Calculated properties

We ran LDA on GaInAsSb (Pmm2) and found that its volume is 27.9 Å³/atom.
When ScGaAl2N4 (Cmmm) is calculated with PET-OMat-S (machine-learned potential), the volume is 9.6 Å³/atom.
We ran HSE on Cu2As (P4/nmm) and found that its volume is 14.2 Å³/atom. When Cu2As (P4/nmm) is measured, the volume is 14.21 Å³/atom (diffraction).
We ran r²SCAN on MgRu2Al3 (P4/mmm) and found that its volume is 14.7 Å³/atom.